DFT results

K<sub>2</sub>MnCl<sub>4</sub>Br<sub>2</sub> (space group I4/mmm, No. 139), +1.2% biaxial strain in the (001) plane; HSE06 hybrid DFT; a 7.188 Å; unit-cell parameter c 9.995 Å; ρ<sub>calc</sub> 2.796 g/cc; mean nearest-neighbour (NN) spacing 2.604 Å; shortest K nearest-neighbour distance 3.574 Å; d<sub>max</sub> from K to its first coordination shell 3.594 Å
chalcopyrite ZnSnP<sub>2</sub>, -1.5% uniaxial strain along [110]; r2SCAN meta-GGA; a 5.609 Å; unit-cell parameter c 11.40 Å; ρ<sub>calc</sub> 4.556 g/cc; mean nearest-neighbour (NN) spacing 2.404 Å; shortest Zn nearest-neighbour distance 2.367 Å; d<sub>max</sub> from Zn to its first coordination shell 2.377 Å; vs experimental value: unstrained ZnSnP2 (chalcopyrite, I-42d): a = 5.65, c = 11.3 Å (298 K), density = 4.53 g/cm³ (from lattice constants)
Ra<sub>2</sub>ZrSnO<sub>6</sub> (space group Fm-3m, No. 225); r2SCAN meta-GGA; a 8.419 Å; ρ<sub>calc</sub> 8.436 g/cc; mean nearest-neighbour (NN) spacing 2.273 Å; shortest Ra nearest-neighbour distance 2.977 Å; d<sub>max</sub> from Ra to its first coordination shell 2.977 Å
FeTaF<sub>6</sub> (space group Fm-3m, No. 225); r2SCAN meta-GGA; a 8.030 Å; ρ<sub>calc</sub> 4.500 g/cc; mean nearest-neighbour (NN) spacing 1.973 Å
InGa2NAs2 (space group Imm2); r2SCAN meta-GGA; a 3.807 Å; lattice constant b 3.894 Å; unit-cell parameter c 16.19 Å; ρ<sub>calc</sub> 5.786 g/cc; mean nearest-neighbour (NN) spacing 2.282 Å
D0c Pt<sub>3</sub>Al; r2SCAN meta-GGA; a 5.471 Å; unit-cell parameter c 7.884 Å; ρ<sub>calc</sub> 17.23 g/cc; mean nearest-neighbour (NN) spacing 2.598 Å; vs experimental value: Pt3Al (phase not stated): density = 17.453 g/cm³ (X-ray)
ScIn<sub>2</sub>AlN<sub>4</sub> (space group Amm2, No. 38), at 8 GPa; r2SCAN meta-GGA; a 3.348 Å; lattice constant b 6.802 Å; unit-cell parameter c 9.330 Å; ρ<sub>calc</sub> 5.589 g/cc; mean nearest-neighbour (NN) spacing 1.978 Å; shortest Sc nearest-neighbour distance 2.023 Å
ordered Cd<sub>0.25</sub>Zn<sub>0.75</sub>Se (space group P-4m2, No. 115), -1.5% biaxial strain in the (110) plane; HSE06 hybrid DFT; a 4.103 Å; unit-cell parameter c 11.52 Å; ρ<sub>calc</sub> 5.351 g/cc; mean nearest-neighbour (NN) spacing 2.488 Å; shortest Se nearest-neighbour distance 2.466 Å; d<sub>max</sub> from Se to its first coordination shell 2.624 Å
ordered ZnS<sub>0.5</sub>Se<sub>0.5</sub> (space group R3m, No. 160); r2SCAN meta-GGA; a 3.907 Å; unit-cell parameter c 19.16 Å; ρ<sub>calc</sub> 4.757 g/cc; mean nearest-neighbour (NN) spacing 2.361 Å; shortest S nearest-neighbour distance 2.328 Å; d<sub>max</sub> from S to its first coordination shell 2.367 Å
ilmenite-type MgGeO3 (space group R-3), +1% uniaxial strain along [0001]; r2SCAN meta-GGA; a 4.937 Å; unit-cell parameter c 13.87 Å; ρ<sub>calc</sub> 4.934 g/cc; mean nearest-neighbour (NN) spacing 1.899 Å; shortest Mg nearest-neighbour distance 2.021 Å; d<sub>max</sub> from Mg to its first coordination shell 2.180 Å; vs experimental value: unstrained MgGeO3 (ilmenite, R-3): a = 4.936, c = 13.76 Å, density = 4.97 g/cm³
wurtzite SiC, -1.5% uniaxial strain along [0001]; r2SCAN meta-GGA; a 3.078 Å; unit-cell parameter c 4.971 Å; ρ<sub>calc</sub> 3.264 g/cc; mean nearest-neighbour (NN) spacing 1.877 Å; shortest C nearest-neighbour distance 1.877 Å; d<sub>max</sub> from C to its first coordination shell 1.879 Å; vs experimental value: unstrained SiC (2H wurtzite, P63mc): density = 3.2 g/cm³ (single crystal, X-ray density, X-ray diffraction); unstrained SiC (α, wurtzite, P63mc): a = 3.081, c = 5.039 Å
HgZn<sub>7</sub>S<sub>6</sub>Te<sub>2</sub> (space group P3m1, No. 156), +1% biaxial strain in the (0001) plane; r2SCAN meta-GGA; a 4.021 Å; unit-cell parameter c 26.04 Å; ρ<sub>calc</sub> 5.034 g/cc; mean nearest-neighbour (NN) spacing 2.387 Å; shortest Te nearest-neighbour distance 2.560 Å; d<sub>max</sub> from Te to its first coordination shell 2.643 Å
PtTe2 (space group P-3m1), -1.6% biaxial strain in the (0001) plane; r2SCAN meta-GGA; a 3.981 Å; ρ<sub>calc</sub> 9.495 g/cc; mean nearest-neighbour (NN) spacing 2.690 Å; shortest Pt nearest-neighbour distance 2.690 Å; d<sub>max</sub> from Pt to its first coordination shell 2.690 Å; vs experimental value: unstrained PtTe2 (Cd(OH)2 type, P-3m1): a = 4.026, c = 5.221 Å (293 K, X-ray powder diffraction); unstrained PtTe2 (moncheite, P-3m1): density = 10.16 g/cm³
HgZn<sub>3</sub>Se<sub>2</sub>Te<sub>2</sub> (space group P3m1, No. 156), +3% uniaxial strain along [11-20]; r2SCAN meta-GGA; a 4.224 Å; unit-cell parameter c 13.97 Å; ρ<sub>calc</sub> 6.106 g/cc; mean nearest-neighbour (NN) spacing 2.562 Å; shortest Te nearest-neighbour distance 2.616 Å; d<sub>max</sub> from Te to its first coordination shell 2.774 Å
Cu2O (space group Pn-3m), at 4 GPa; r2SCAN meta-GGA; a 4.205 Å; ρ<sub>calc</sub> 6.393 g/cc; mean nearest-neighbour (NN) spacing 1.821 Å; shortest Cu nearest-neighbour distance 1.821 Å; d<sub>max</sub> from Cu to its first coordination shell 1.821 Å; relative volume change -2.894 %; vs experimental value: Cu2O (Pn-3m) at ambient pressure: a = 4.27 Å; Cu2O (cubic, Pn-3m) at ambient pressure: density = 6 g/cm³
SnPbHgO<sub>2</sub>Cl<sub>2</sub> (space group Cm, No. 8); DFT (PBEsol) (remark: doubtful); a 11.83 Å
NiAg<sub>5</sub> (space group Cmmm, No. 65), +1.5% biaxial strain in the (001) plane; r2SCAN meta-GGA; a 4.115 Å; lattice constant b 12.12 Å; unit-cell parameter c 3.900 Å; ρ<sub>calc</sub> 10.22 g/cc; mean nearest-neighbour (NN) spacing 2.763 Å; shortest Ag nearest-neighbour distance 2.746 Å
rhombohedral BN, +1% biaxial strain in the (0001) plane; r²SCAN+rVV10; a 2.527 Å; unit-cell parameter c 9.686 Å; ρ<sub>calc</sub> 2.308 g/cc; mean nearest-neighbour (NN) spacing 1.459 Å; shortest B nearest-neighbour distance 1.459 Å; d<sub>max</sub> from B to its first coordination shell 1.459 Å; vs experimental value: unstrained BN (rhombohedral, R3m): a = 2.504, c = 10.01 Å (hexagonal axes), density = 2.25 g/cm³
BaHOBr (space group P3m1, No. 156); r2SCAN meta-GGA; a 4.497 Å; unit-cell parameter c 5.019 Å; ρ<sub>calc</sub> 4.425 g/cc; mean nearest-neighbour (NN) spacing 1.873 Å; mean separation ⟨d⟩ between barium and its 3 closest neighbors 2.628 Å
NaGaSTe (space group Cc, No. 9); r2SCAN meta-GGA; a 9.347 Å; lattice constant b 9.798 Å; unit-cell parameter c 6.412 Å; ρ<sub>calc</sub> 3.785 g/cc; mean nearest-neighbour (NN) spacing 2.493 Å; lattice angle β of the conventional cell 131.0 °
SbF<sub>3</sub> (space group Ama2, No. 40); HSE06+D3; a 7.069 Å; lattice constant b 7.449 Å; ρ<sub>calc</sub> 4.499 g/cc; mean nearest-neighbour (NN) spacing 1.967 Å; shortest F nearest-neighbour distance 1.962 Å; d<sub>max</sub> from F to its first coordination shell 1.972 Å; vs experimental value: a = 7.26, b = 7.46, c = 4.95 Å (single crystal, single-crystal diffraction, on the paper's own axes), density = 4.379 g/cm³ (orthorhombic, 294 K)
CdZn<sub>5</sub>S<sub>4</sub>Se<sub>2</sub> (space group P3m1, No. 156); r2SCAN meta-GGA; a 3.924 Å; unit-cell parameter c 19.36 Å; ρ<sub>calc</sub> 4.666 g/cc; mean nearest-neighbour (NN) spacing 2.363 Å
In4GaPAs4 (space group R3m), +1.5% biaxial strain in the (0001) plane; r2SCAN meta-GGA; a 4.293 Å; unit-cell parameter c 51.45 Å; ρ<sub>calc</sub> 5.215 g/cc; mean nearest-neighbour (NN) spacing 2.574 Å; shortest Ga nearest-neighbour distance 2.367 Å; d<sub>max</sub> from Ga to its first coordination shell 2.582 Å
Nb2FePtSn2 (space group I-42d); HSE06 hybrid DFT; a 6.084 Å; unit-cell parameter c 12.06 Å; ρ<sub>calc</sub> 10.04 g/cc; mean nearest-neighbour (NN) spacing 2.588 Å; shortest Sn nearest-neighbour distance 2.592 Å; d<sub>max</sub> from Sn to its first coordination shell 3.220 Å